Calculated properties

Formula; Symmetry; System; Method; Remark; Result; experiment
Ga₁₀Al₆PSe₁₃S₂; P3m1, trigonal; dopants far apart; r2SCAN+D3(BJ); -; "unit cell dimension a 7.479 angstrom; unit-cell parameter c 31.57 angstrom; shortest P–P distance 5.293 angstrom"; -
ThFe₂Ge₂ (thorium iron germanide); I4/mmm, tetragonal; substitutional Si on the Ge site (SiGe), site fraction 1/10; r²SCAN; -; "unit cell dimension a 4.105 angstrom; unit-cell parameter c 9.750 angstrom; mean dopant-site bond length (CN = 4) 2.262 angstrom; relative change in mean atomic volume -0.570 %"; -
MnRu₄FeGa₂ intermetallic; P4/mmm, tetragonal; substitutional Zn on the Ga site (ZnGa) (site 1 of 2), site fraction 1/8; r²SCAN; -; "unit cell dimension a 4.208 angstrom; unit-cell parameter c 5.954 angstrom; mean dopant-site bond length (CN = 8) 2.583 angstrom; relative change in mean atomic volume -0.121 %"; -
Cu3TeS3F; R3m; Al substituting for Te, 1 in 4; r²SCAN; -; "unit cell dimension a 7.232 angstrom; unit-cell parameter c 9.810 angstrom; mean dopant-site bond length (CN = 3) 2.055 angstrom; relative change in mean atomic volume 0.177 %"; -
AuAg₂GeSe₄; I4̄, tetragonal; -; r²SCAN; -; "unit cell dimension a 5.910 angstrom; unit-cell parameter c 11.69 angstrom"; -
TaW3S5Se3; Pm; V substituting for W (next to 2 S and 4 Se), 1 in 6; r2SCAN+D3(BJ); -; "unit cell dimension a 5.637 angstrom; unit cell dimension b 3.260 angstrom; unit-cell parameter c 12.55 angstrom; mean dopant-site bond length (CN = 6) 2.443 angstrom; relative change in mean atomic volume -0.409 %"; -
Y₈GeAs₃Te₃; R3̄m, rhombohedral; -; r²SCAN; -; "unit cell dimension a 8.362 angstrom; unit-cell parameter c 20.99 angstrom"; -
calcium oxide (CaO); -; substitutional Au on the Ca site (AuCa), site fraction 1/16; r²SCAN; -; "unit cell dimension a 4.789 angstrom; mean dopant-site bond length (CN = 6) 2.463 angstrom; relative change in mean atomic volume -0.349 %"; -
Ca2Nb2O7; Fd-3m; -; HSE06; -; unit cell dimension a 10.41 angstrom; a = 10.34 Å (diffraction)
ScPt₂In intermetallic; Fm3̄m, cubic; -; r²SCAN; -; "unit cell dimension a 6.547 angstrom; density 13.02 g/cm³; avg. NN distance r_NN 2.835 angstrom; shortest nearest-neighbor distance 2.835 angstrom"; -
tetragonal YNbO4; I41/a; -; HSE06; -; "unit cell dimension a 5.187 angstrom; unit-cell parameter c 10.98 angstrom"; a = 5.16, c = 10.89 Å (fergusonite-(Y), scheelite type)
VCr₂Mn₃ intermetallic; P4/mmm, tetragonal; substitutional Co on the Cr site (Co_Cr), site fraction 1/8; r²SCAN; doubtful: the cells may be in different spin or electronic states, so their differences needn't come from the stated change; "unit cell dimension a 3.012 angstrom; unit-cell parameter c 9.032 angstrom; mean dopant-site bond length (CN = 8) 2.582 angstrom; relative change in mean atomic volume 22.59 %"; -
RbMo₃S₃ (rubidium molybdenum sulfide); P6₃/m, hexagonal; substitutional Mn on the Mo site (MnMo), doped with 16.7% manganese; r²SCAN; -; "unit cell dimension a 9.069 angstrom; unit-cell parameter c 4.376 angstrom; mean dopant-site bond length (CN = 10) 2.580 angstrom; relative change in mean atomic volume -1.413 %"; -
Rh₃S₈ (rhodium sulfide); R3̄, rhombohedral; -; r²SCAN; -; "unit cell dimension a 8.082 angstrom; unit-cell parameter c 9.757 angstrom"; -
aluminum diboride (AlB₂); P6/mmm, hexagonal; -; r²SCAN; -; "unit cell dimension a 2.990 angstrom; unit-cell parameter c 3.267 angstrom; density 3.191 g/cm³; avg. NN distance r_NN 1.943 angstrom; mean nearest-neighbour (NN) distance of aluminum for a coordination number of 12 2.376 angstrom"; a = 3.005, c = 3.257 Å (C32), density 3.19 g/cm³ (hexagonal, X-ray)
cesium calcium iodide (CsCaI₃); Cm, monoclinic; -; HSE06; -; "unit cell dimension a 16.15 angstrom; unit cell dimension b 14.06 angstrom; unit-cell parameter c 12.04 angstrom"; -
hafnium diantimonide (HfSb₂); I4/mcm, tetragonal; substitutional Ti on the Hf site (TiHf), site fraction 1/8; r²SCAN; -; "unit cell dimension a 6.798 angstrom; unit-cell parameter c 6.136 angstrom; mean dopant-site bond length (CN = 10) 2.988 angstrom; relative change in mean atomic volume -1.071 %"; -
Hf₅TaFe₄ intermetallic; P4/mmm, tetragonal; -; PBEsol; -; "unit cell dimension a 3.108 angstrom; unit-cell parameter c 16.34 angstrom; density 13.65 g/cm³; avg. NN distance r_NN 2.713 angstrom; shortest nearest-neighbor distance 2.683 angstrom"; -
delafossite silver aluminate; R3̄m, rhombohedral; substitutional Ir on the Al site (IrAl), site fraction 1/7; r²SCAN; -; "unit cell dimension a 2.913 angstrom; unit-cell parameter c 18.45 angstrom; mean dopant-site bond length (CN = 6) 2.057 angstrom; relative change in mean atomic volume 2.753 %"; -
CaLa₃Pt₈ intermetallic; Cm, monoclinic; -; r²SCAN; -; "unit cell dimension a 9.530 angstrom; unit cell dimension b 5.502 angstrom; unit-cell parameter c 9.535 angstrom"; -
half-Heusler ScPtSn; -; -; r²SCAN; -; "unit cell dimension a 6.385 angstrom; density 9.152 g/cm³; avg. NN distance r_NN 2.765 angstrom; shortest nearest-neighbor distance 2.765 angstrom"; -
WCo₂Pt intermetallic; P4/mmm, tetragonal; -; r²SCAN; -; "unit cell dimension a 3.790 angstrom; unit-cell parameter c 3.530 angstrom; density 16.27 g/cm³; avg. NN distance r_NN 2.590 angstrom; mean nearest-neighbour (NN) distance of platinum for a coordination number of 12 2.620 angstrom"; -
V₆CoPd intermetallic; Pm3̄, cubic; -; r²SCAN; -; unit cell dimension a 4.707 angstrom; -
Cd₇S₂Se₃Te₂; Cm, monoclinic; substitutional I on the Te site (ITe) (site 1 of 2), site fraction 1/6; r²SCAN; -; "unit cell dimension a 7.591 angstrom; unit cell dimension b 4.381 angstrom; unit-cell parameter c 25.32 angstrom; mean dopant-site bond length (CN = 4) 3.044 angstrom; relative change in mean atomic volume 1.345 %"; -